First-principles data

Task: estimate the r²SCAN result for Ru2NiTh3 [Cmcm, No. 63].
Answer: net magnetic moment μ 0.00 μ_B/atom

Task: estimate the GGA-PBE result for Cd3CaNa2 [P6_3/mmc, No. 194].
Answer: net magnetic moment μ 0.00 μ_B/atom

Task: estimate the r²SCAN result for Nb2TiMgS6 [R-3, No. 148].
Answer: crystal density 3.95 g cm⁻³, E_hull (compound itself excluded from the hull) 120 meV per atom, cohesive energy 5.07 eV per atom and density of states at the Fermi level 0.54 per eV per atom

Q: What does r²SCAN give for Li2TcO3 [C2/m]?
A: The largest site-resolved magnetic moment is 1.21 μ_B, the saturation magnetization is 0.00 T and the E(lowest non-FM order) − E(FM) is -374 meV per magnetic atom.

Task: estimate the vdW-DF3-opt2 result for LaSBr [P2_1/c, No. 14].
Answer: net magnetic moment μ 0.00 μ_B/atom

As measured, V2O5 (Pmmn) has a smallest direct gap of 2.3 eV (powder, diffuse reflectance).
Task: estimate the HSE result for orthorhombic V2O5 [Pmmn, No. 59].
Answer: computed minimum direct energy gap 3.63 eV

Q: What does r2SCAN+D4 give for NbI3 [Pmmn, No. 59] (without spin polarization)?
A: The crystal density is 5.42 g cm⁻³ and the density of states at the Fermi level is 1.017 per eV per atom.

Q: What does GGA-PBE give for GaNaSe2 [Pna2_1, No. 33] (without spin polarization)?
A: The average volume per atom is 28.1 A^3/atom.

Experimentally, Ga2BaAs2 (P21/c) has a volume of 25.62 Å³/atom (200 K, diffraction).
Q: What does r2SCAN+rVV10 give for Ga2BaAs2 [P2_1/c, No. 14]?
A: The average volume per atom is 25.5 A^3/atom.

Task: estimate the r²SCAN result for KZn4TlSb4 [I222].
Answer: average volume per atom 29.1 A^3/atom

Q: What does r²SCAN give for CoNbGe [P6_3mc, No. 186] (without spin polarization)?
A: The enthalpy of formation is -0.39 eV per atom.

Q: What does r²SCAN give for Ga3In [Pmn2_1, No. 31]?
A: The net magnetic moment μ is 0.00 μ_B/atom.

Q: What does r2SCAN+rVV10 give for double perovskite ScNaCs2Br6?
A: The average volume per atom is 33.1 A^3/atom.

Task: estimate the r²SCAN result for Pt2NiB [C2/m, No. 12].
Answer: enthalpy of formation -0.19 eV per atom

Q: What does r2SCAN+U give for MnSrCl4 [I4_1/a, No. 88]?
A: The largest site-resolved magnetic moment is 4.39 μ_B, the saturation magnetization is 0.00 T and the E(lowest non-FM order) − E(FM) is -2 meV per magnetic atom.

Task: estimate the HSEsol result for AuTlSe2 [Pmmm, No. 47].
Answer: enthalpy of formation -0.18 eV per atom